Computed values

Formula  Symmetry  Method  Atomic volume [Å³/atom]  measured
Li2Ge2Te3  R-3m, no. 166  r2SCANh  25.1  -
VSi2O2N3  Cmcm  r2SCAN  9.2  -
ScZrTiB6  P-6m2  r2SCAN  9.6  -
Lu3BiMo2O12  P2, no. 3  r2SCAN+U  12.3  -
CaV2O4  P2_1/c, no. 14  r2SCAN+U  10.6  CaV2O4 (Pnma): volume 10.54 Å³/atom (diffraction)
LiGaTi2O6  P-31m, no. 162  r2SCAN  9.6  -
LaHg3P3  P6_3/mmc, no. 194  r2SCAN  24.3  -
Ag2HgThTi4O12  Immm, no. 71  r2SCANh  11.3  -
tin(II) tungstate (SnWO4)  P-1, no. 2  r2SCAN+rVV10  14.7  SnWO4 (Pnna): volume 13.65 Å³/atom (diffraction)
LiTb3Ir2  P-3m1, no. 164  r2SCAN  20.7  -
Mg2SnTe4  I-4  r2SCAN+rVV10  34.6  -
ThTc3C  Pm-3m  r2SCAN+rVV10  15.2  -
AgPbO2  R-3m, no. 166  r2SCAN  17.8  -
CuSi2BS6  I-42d, no. 122  r2SCAN  18.2  -
Tb2PBr2  P-3m1, no. 164  r2SCAN  28.2  -
AlTi3Nb2N3  P4/mmm, no. 123  r2SCAN  12.3  -
WB3As5  P63mc  r2SCAN  15.4  -
NaB7PO2N7F2  P-1, no. 2  r2SCAN+rVV10  12.3  -
HoYO2(O2)  Cm, no. 8  r2SCAN  12.7  -
Cu3TeSe2  Imm2  r2SCAN  20.9  -
MnCoB2  Pmc21  r2SCAN  8.0  -
Mg2Cu3Zn  P6_3/mmc, no. 194  r2SCAN  14.4  -
LuYPt6  Fm-3m, no. 225  r2SCAN  16.9  -
Cr4AlB4  Immm, no. 71  PBEsol  8.8  -
Cu3Ta7O19  P6_3/m, no. 176  r2SCANh  11.6  -
GeSi6Se12S2  I-4  r2SCAN  44.2  -
V6CoGa  F4_132, no. 210  r2SCAN  12.8  -
ScGeSi  Cmcm  r2SCAN  17.6  -
CaMgZn4N4  P-3m1, no. 164  r2SCAN  11.6  -
Zr2O  I4_1/amd, no. 141  r2SCAN  15.9  -
Cu6Zn6Al  Fmm2, no. 42  r2SCAN  12.7  -
V2CoNi  I4/mmm  OFR2  11.4  -